Computed values

In experiments on In0.5Ga0.5P (partially ordered, R3m), the electron mass is 0.08 m_e (film, from linear shift of interface free-electron to acceptor line in GaAs/In0.5Ga0.5P heterostructure, magneto-photoluminescence).
Task: estimate the GGA-PBEsol result for CuPt-ordered In<sub>0.5</sub>Ga<sub>0.5</sub>P (under biaxial strain of -1.5% in the (0001) plane).
Answer: m<sub>e</sub>* 0.08 mₑ

Task: estimate the GGA-PBE result for CrHfN<sub>2</sub> [P4/mmm].
Answer: theoretical density 10.11 g/cm3, ⟨d<sub>NN</sub>⟩ 2.185 Å, unit-cell parameter a 3.118 Å, c-axis length 4.370 Å and mean distance d<sub>avg</sub> of the 6 nearest atoms from the Cr site 2.198 Å

Experiment gives Cs2S3 (Cmc21) a = 7.712, b = 10.939, c = 8.111 Å (diffraction, on the paper's own axes) and a density of 3.47 g/cm³.
Q: What does GGA-PBE give for Cs<sub>2</sub>S<sub>3</sub> [Cmc2<sub>1</sub>]?
A: The unit-cell parameter a is 7.829 Å, the length of lattice vector b is 11.20 Å, the c-axis length is 8.411 Å, the theoretical density is 3.261 g/cm3 and the ⟨d<sub>NN</sub>⟩ is 2.642 Å.

Q: What does LAK give for GeO<sub>8</sub>Ti<sub>3</sub> [P2] (at the lattice parameters of Sn<sub>3</sub>GeO<sub>8</sub>)?
A: The reciprocal of the direction-averaged inverse hole effective mass is 2.257 mₑ.

Q: What does GGA-PBEsol give for PdAuSn8 [C222] (-0.8% uniaxial strain along [010])?
A: The maximum first-shell bond length around palladium is 2.789 Å and the mean transverse strain ε<sub>trans</sub> is 0.286 %.

Q: What does TPSS give for a two-dimensional (2D) nanosheet of BiGaS<sub>3</sub> (remark: doubtful: it includes the strain energy of another functional's geometry)?
A: The E<sub>f</sub> is -0.43 eV atom⁻¹.

Task: estimate the PET-OMat-S (machine-learned potential) result for ordered Sn<sub>0.125</sub>Si<sub>0.875</sub> [Pm] (at the lattice parameters of GeSi<sub>7</sub>).
Answer: incompressibility 100 GPa

Task: estimate the SevenNet-l3i5 (machine-learned potential) result for C<sub>3</sub>Sn<sub>2</sub>Zn<sub>2</sub> [R3m].
Answer: E<sub>f</sub> 0.80 eV atom⁻¹

Task: estimate the r2SCAN+rVV10 result for CrNbN2 [P-6m2] (no spin).
Answer: near-Fermi-level density of states (DOS, window half-width ≈ 0.4 eV) 0.641 states/eV per atom and ΔE vs. ferromagnetic start 86.23 meV per Cr atom

Q: What does PET-OMat-S (machine-learned potential) give for trigonal Mg<sub>3</sub>Sb<sub>2</sub> (under biaxial strain of -1% in the (11-20) plane)?
A: The lowest zone-center optical phonon frequency (negative if imaginary) is 72.90 1/cm.

Q: What does PET-OMAD-S+D3(BJ) (machine-learned potential) give for LiSbSe<sub>2</sub> [Cm] (remark: doubtful: the cell is unstable against strain in DFT)?
A: The incompressibility is 50 GPa.

Q: What does PET-MAD-S 1.6 (machine-learned potential) give for CSi<sub>11</sub> [Cm]?
A: The E<sub>f</sub> is 0.13 eV atom⁻¹.

Q: What does GGA-PBE give for ClCuMgP [P4/mmm]?
A: The E<sub>f</sub> is -0.38 eV atom⁻¹.

Q: What does GGA-PBE give for AlB<sub>5</sub>P<sub>6</sub> [Cm]?
A: The reciprocal of the direction-averaged inverse hole effective mass is 0.307 mₑ.

Task: estimate the r²SCAN result for O<sub>9</sub>Pb<sub>3</sub>SnTi<sub>2</sub> [Cm].
Answer: lowest zone-center optical phonon frequency (negative if imaginary) -33.59 1/cm

Q: What does GGA-PBE give for Co<sub>2</sub>GeLuSi [I4mm]?
A: The lowest zone-center optical phonon frequency (negative if imaginary) is 118.4 1/cm.

Q: What does EAM (force field) give for Ni2CoPd [P-6m2] (remark: without LO-TO splitting)?
A: The highest phonon wavenumber at q = 0 (without LO–TO splitting) is 293 1/cm.

Q: What does revTPSS give for ordered AlP<sub>0.2</sub>As<sub>0.8</sub> [R3m]?
A: The E<sub>f</sub> is -0.48 eV atom⁻¹.

Task: estimate the GGA-PBE result for CuTi [P-6m2].
Answer: near-Fermi-level density of states (DOS, window half-width ≈ 0.2 eV) 1.067 states/eV per atom and average electron speed at the Fermi level 2.940 10⁵ m/s

Q: What does r²SCAN give for Co<sub>2</sub>O<sub>7</sub>Re<sub>2</sub>Sr [R32]?
A: The net spin moment is 0.00 μ_B/atom.

Q: What does GGA-PBEsol give for AlGaN<sub>3</sub>Sc [I4mm] (under biaxial strain of -3% in the (001) plane) (remark: doubtful)?
A: The static relative permittivity is 48.1.

Task: estimate the GGA-PBEsol result for GeO<sub>6</sub>Pb<sub>2</sub>Zr [Amm2] (Amm2 site ordering, fraction of unlike pairs = 50%) (remark: doubtful: it includes the strain energy of another functional's geometry).
Answer: energy relative to the Pmm2 ordering 12.37 meV per atom

Q: What does GGA-PBE give for BiCl<sub>2</sub>F<sub>2</sub>Na [P4mm]?
A: The average volume per atom is 18.4 Å3/atom.

Q: What does r²SCAN give for Al<sub>2</sub>GaSb<sub>3</sub> [I-4m2]?
A: The lowest zone-center optical phonon frequency (negative if imaginary) is 63.08 1/cm.

Task: estimate the GGA-PBEsol result for AgAu<sub>5</sub> [P2/m] (under biaxial strain of +2.4% in the (001) plane).
Answer: average volume per atom 17.4 Å3/atom

Q: What does BLYP give for Al<sub>6</sub>CuIr [P-6m2]?
A: The near-Fermi-level density of states (DOS, window half-width ≈ 0.2 eV) is 0.332 states/eV per atom.

Task: estimate the GGA-PBEsol result for Cd<sub>2</sub>Sc<sub>3</sub>Ta<sub>3</sub> [P-4m2].
Answer: near-Fermi-level density of states (DOS, window half-width ≈ 0.2 eV) 0.770 states/eV per atom

Experimentally, In0.5Al0.5N (alloy, wurtzite, P63mc) has an optical gap of 2.56 eV (film, sputtered on sapphire, degenerate n-type 10^20-10^21 cm-3, Burstein-Moss shifted).
Q: What does GGA-PBE give for ordered In<sub>0.5</sub>Al<sub>0.5</sub>N [Pmn2<sub>1</sub>] (at 6 GPa)?
A: The calculated lowest direct band-gap energy E<sub>dir</sub> is 1.106 eV.

Q: What does LDA give for ordered AlAs<sub>0.875</sub>Sb<sub>0.125</sub> [Pm] (+1.2% [010] uniaxial strain)?
A: The reciprocal of the direction-averaged inverse hole effective mass is 0.280 mₑ.

Q: What does GGA-PBE give for MgO<sub>6</sub>WZn<sub>2</sub> [I4/m]?
A: The theoretical density is 6.415 g/cm3, the ⟨d<sub>NN</sub>⟩ is 1.977 Å, the unit-cell parameter a is 5.519 Å, the c-axis length is 7.392 Å and the mean distance d<sub>avg</sub> of the 12 nearest atoms from the Zn site is 2.742 Å.

Q: What does GGA-PBEsol give for InGa2P2Bi [P3m1]?
A: The near-Fermi-level density of states (DOS, window half-width ≈ 0.2 eV) is 0.093 states/eV per atom.

In the lab, Nb2O5 (C2/c) shows a volume of 11.91 Å³/atom (diffraction).
Task: estimate the PBE+U result for Nb<sub>2</sub>O<sub>5</sub> [C2/m].
Answer: average volume per atom 18.1 Å3/atom